Computed values

r²SCAN+rVV10 predicts that Ag₃As₂K₃ (space group R3̄m, No. 166) has a volume of 27 Å³ per atom. In experiments on Ag3As2K3 (R-3m), the volume is 27.64 Å³/atom (diffraction). hybrid DFT (HSE06) gives BaNd₂S₄ (space group I4̄2d, No. 122) a volume of 25 Å³ per atom. DFT (r2SCAN) gives La₃Ni₃Sn₄ (space group I4̄3d, No. 220) a volume of 23 Å³ per atom. hybrid DFT (HSE06) predicts that ordered ZnSn₀.₅Ge₀.₅N₂ (space group Pmn2₁, No. 31) has a volume of 12 Å³ per atom. r²SCAN+rVV10 gives O3-type sodium chromium disulfide (space group R3̄m, No. 166) a volume of 18 Å³ per atom. As measured, NaCrS2 (R-3m) has a volume of 17.77 Å³/atom (300 K, diffraction). r²SCAN+rVV10 predicts that BiIn₂Te (space group I4₁/amd, No. 141) has a volume of 30 Å³ per atom. DFT (r2SCAN) gives KYCu2O4 (space group P4/mmm) a volume of 13 Å³ per atom. r²SCANh predicts that ordered Mg₀.₅Hg₀.₃₇₅Cd₀.₁₂₅SiP₂ (space group I4̄, No. 82) has a volume of 21 Å³ per atom. DFT (r2SCAN) gives Ca4Zr3O10 (space group Pbca) a volume of 13 Å³ per atom. hybrid DFT (HSE06) predicts that silver orthosilicate (Ag₄SiO₄) (space group P4₂/n, No. 86) has a volume of 15 Å³ per atom. Measurements on it find a volume of 14.75 Å³/atom (diffraction). DFT (r2SCAN) predicts that K₂PdS₂ (space group Immm, No. 71) has a volume of 24 Å³ per atom. DFT (r2SCAN) predicts that SnSb2O6 (space group Pnma) (no spin) has a volume of 13 Å³ per atom. DFT (r2SCAN) predicts that N₃₁Ti₃₂ (space group Pm3̄m, No. 221) (without spin polarization) has a volume of 10 Å³ per atom. r²SCAN+U predicts that Ba3V4O13 (space group C2/c) has a volume of 17 Å³ per atom. In the lab, Ba3V4O13 (C2/c) shows a volume of 16.68 Å³/atom (diffraction). r²SCAN+rVV10 predicts that CuHg2InSe4 (space group I-42m) has a volume of 27 Å³ per atom. r²SCAN+rVV10 predicts that BaAg2S2 (space group P-3m1) has a volume of 24 Å³ per atom. Experiment gives it a volume of 23.97 Å³/atom (diffraction). r²SCAN+rVV10 predicts that GeSc₂Te₄ (space group C2/m, No. 12) has a volume of 29 Å³ per atom. DFT (r2SCAN) predicts that orthorhombic Y2TiO5 (space group Pnma) has a volume of 13 Å³ per atom. r²SCANh predicts that NbO₄₈Sr₂₄W₇ (space group P1̄, No. 2) has a volume of 14 Å³ per atom. r²SCAN+rVV10 gives La2ZnO4 (space group Cmce) a volume of 14 Å³ per atom. r²SCANh predicts that AgAlO₄Zn₂ (space group I4̄2m, No. 121) has a volume of 12 Å³ per atom. DFT (r2SCAN) predicts that Y3ZnGa2 (space group P-3m1) has a volume of 23 Å³ per atom. PBE0 predicts that Sr24Ca7SnO32 (space group R3m) has a volume of 16 Å³ per atom. r²SCAN+rVV10 predicts that ordered ZnTe₀.₈₇₅Se₀.₁₂₅ (space group P4̄2m, No. 111) has a volume of 27 Å³ per atom. DFT (r2SCAN) predicts that Al₂InN₃ (space group Cmc2₁, No. 36) has a volume of 12 Å³ per atom. DFT (r2SCAN) gives AuBe5-type Ni₅U a volume of 13 Å³ per atom. DFT (r2SCAN) gives CaO₆Ru₂ (space group P3̄1m, No. 162) a volume of 13 Å³ per atom. DFT (r2SCAN) gives CGaTiV (space group P6₃mc, No. 186) a volume of 13 Å³ per atom. DFT (r2SCAN) predicts that Nb5Ga2Sb (space group I4/mcm) has a volume of 18 Å³ per atom. DFT (r2SCAN) predicts that SrTiSi2O7 (space group Cmcm) has a volume of 12 Å³ per atom. hybrid DFT (HSE06) predicts that M-type lutetium tantalate (space group C2/c, No. 15) has a volume of 12 Å³ per atom. When LuTaO4 (P2/c) is measured, the volume is 11.92 Å³/atom (diffraction). r²SCAN+U predicts that CrO₆SbTh (space group P3̄1c, No. 163) has a volume of 13 Å³ per atom.